DFT results

As measured, unstrained AlTi (γ, P4/mmm) has a shear modulus of 75.7 GPa (298 K) and a Young's modulus of 170 GPa (298 K, approximate). When AlTi in P4/mmm (on the lattice of MnAl) is calculated with LDA, the N(E) within ~0.2 eV of E$_F$ is 0.736 states/eV per atom, the Fermi velocity averaged over the Fermi surface is 4.293 10⁵ m/s, the isotropic shear modulus μ (Hill approximation) is 105.9 GPa, the Young's modulus (Voigt–Reuss–Hill average) is 280.2 GPa, the stiffness matrix element C11 is 354.2 GPa and the stiffness matrix element C12 is 197.2 GPa. We ran SCAN on AgCuEu$_2$Sb$_2$ in P$\bar{6}$m2 (remark: doubtful) and found that its N(E) within ~0.2 eV of E$_F$ is 0.529 states/eV per atom and its spin polarisation in the vicinity of the Fermi level is 97.16 %. We ran PBEsol on Ni$_2$RuSi$_6$ in P$\bar{3}$m1 (+0.8% biaxial strain in the (0001) plane) and found that its N(E) within ~0.2 eV of E$_F$ is 0.263 states/eV per atom and its mean in-plane normal stress in the tension-positive convention is 2.262 GPa. In the lab, Al (Fm-3m) shows a shear modulus of 26.2 GPa (fcc), a Young's modulus of 71 GPa (in tension), a C11 of 106.8 GPa (fcc, single crystal) and a C12 of 60.7 GPa (fcc, single crystal). When fcc Al is calculated with r²SCAN, the N(E) within ~0.2 eV of E$_F$ is 0.349 states/eV per atom, the Fermi velocity averaged over the Fermi surface is 15.44 10⁵ m/s, the isotropic shear modulus μ (Hill approximation) is 44.74 GPa, the Young's modulus (Voigt–Reuss–Hill average) is 115.6 GPa, the stiffness matrix element C11 is 144.5 GPa and the stiffness matrix element C12 is 66.98 GPa. When Pt6PbSb in P4/mmm (-1.5% uniaxial strain along [110]) is calculated with PBE (remark: doubtful), the N(E) within ~0.2 eV of E$_F$ is 0.527 states/eV per atom. When CuCdGaO3 in P3m1 (on the lattice of CuCdInO3) is calculated with PBEsol, the N(E) within ~0.2 eV of E$_F$ is 0.231 states/eV per atom. We ran PBE on Cd$_3$Ga$_2$Pt$_3$ in Pmm2 and found that its N(E) within ~0.2 eV of E$_F$ is 0.344 states/eV per atom. When L10 PdPt in P4/mmm is calculated with PBEsol, the N(E) within ~0.2 eV of E$_F$ is 1.816 states/eV per atom. When C$_2$Co$_3$Ru$_3$Sc$_2$ in P$\bar{4}$m2 is calculated with PBE, the N(E) within ~0.2 eV of E$_F$ is 0.570 states/eV per atom. We ran r²SCAN on Ga$_2$GeSe$_2$Te$_2$ in I$\bar{4}$m2 and found that its N(E) within ~0.2 eV of E$_F$ is 0.356 states/eV per atom. We ran PBE on ZrTiSi4 in F222 (+1.6% biaxial strain in the (010) plane, other dimensions held) and found that its N(E) within ~0.2 eV of E$_F$ is 0.367 states/eV per atom, its ΔE vs. the undeformed cell is 9.740 meV atom⁻¹ and its mean in-plane normal stress in the tension-positive convention is 6.026 GPa. We ran optB86b-vdW on TaMoC2 in P4/mmm and found that its N(E) within ~0.2 eV of E$_F$ is 0.469 states/eV per atom and its Fermi velocity averaged over the Fermi surface is 6.755 10⁵ m/s. When CuInSn in I4mm is calculated with AM05, the N(E) within ~0.2 eV of E$_F$ is 0.417 states/eV per atom and the Fermi velocity averaged over the Fermi surface is 10.82 10⁵ m/s. When rock-salt HfN in Fm-3m is calculated with LAK, the N(E) within ~0.2 eV of E$_F$ is 0.301 states/eV per atom and the Fermi velocity averaged over the Fermi surface is 10.95 10⁵ m/s. When ScCu (Pm-3m) is measured, the melting point is 1399 K (B2). When B2 ScCu in Pm-3m is calculated with PBEsol, the N(E) within ~0.2 eV of E$_F$ is 0.675 states/eV per atom, the Fermi velocity averaged over the Fermi surface is 4.898 10⁵ m/s and the melting temperature T$_m$ is 1397 K. When Fe0.5Cu0.5 (alloy, Fm-3m) is measured, the ordered moment is 2.35 μB (for Fe, low-temperature saturation magnetization). When CuFe in I4$_1$/amd is calculated with PBEsol, the N(E) within ~0.2 eV of E$_F$ is 0.893 states/eV per atom, the Fermi velocity averaged over the Fermi surface is 3.091 10⁵ m/s, the spin polarisation in the vicinity of the Fermi level is -55.88 % and the maximum site-projected spin moment is 2.448 μ_B.